- MgMnC2O6 (R-3), -1.5% biaxial strain in the (10-10) plane: DFT-r2SCAN computed VBM–CBM gap 3.42 eV
- Hf3TaN4 (P4/mmm), on the lattice of Hf3ZrN4: DFT-PBEsol computed VBM–CBM gap 0.00 eV
- K4H3F (I4/mmm): DD-r²SCANH+SOC computed VBM–CBM gap 6.84 eV
- SnZn2SiAs3P (P1): DFT-HSE06 computed VBM–CBM gap 1.61 eV
- PbCl2F (I4/mmm): HISS computed VBM–CBM gap 1.90 eV
- KLi2BiS4 (I-42m): AK13 computed VBM–CBM gap 1.68 eV
- MgCaTe2 (R-3m), -3.6% equibiaxial strain in (0001), other strain components zero: DFT-HSE06 computed VBM–CBM gap 2.22 eV
- Sn2MoSiO6 (R3): DFT-r2SCAN computed VBM–CBM gap 0.00 eV
- antiperovskite Mg3NBi: DFT-HSE06 computed VBM–CBM gap 1.27 eV
- SnMo3Nb3Ge (R3): HISS computed VBM–CBM gap 0.00 eV
- CsKCd2As2 (P-3m1): DFT-PBEsol computed VBM–CBM gap 0.00 eV
- GeSiO4 (Cmmm), biaxial ε_∥ = -1%, (001) plane: HSEsol computed VBM–CBM gap 5.34 eV
- AlGa3In4As8 (P-4m2), same cell size and shape as In4Ga3AlSb8: DFT-HSE06 computed VBM–CBM gap 0.00 eV
- CoMg4 (I4/m): PBEsol+DMFT computed VBM–CBM gap 0.00 eV
- AuAg3S2 (R-3m): LC-ωPBE computed VBM–CBM gap 7.10 eV
- Sr2SiO4 (P21/m): revPBE0 computed VBM–CBM gap 6.89 eV
- MgNiTh2N4 (Pmm2), +3% shear strain between [001] and [100]: DFT-HSE06 (remark: doubtful) computed VBM–CBM gap 0.87 eV
- β-Ni4Mo: TM computed VBM–CBM gap 0.00 eV [expt.: band gap = 0 eV (metallic, no gap)]
- Ag8Au3Cu (C2/m): DFT-PBEsol computed VBM–CBM gap 0.00 eV
- Sn3SeTe2 (P-3m1), same cell size and shape as Pb3SeTe2: DFT-HSE06 computed VBM–CBM gap 0.30 eV
- SnSi7C2Ge6 (Imm2): DFT-HSE06 computed VBM–CBM gap 0.00 eV
- PdNiNb2Hf2 (P4mm): HISS computed VBM–CBM gap 0.00 eV
- SnZnInLa (Pmmm): SCAN+rVV10 computed VBM–CBM gap 0.00 eV
- NaHS (I4/m): SCAN0 computed VBM–CBM gap 5.02 eV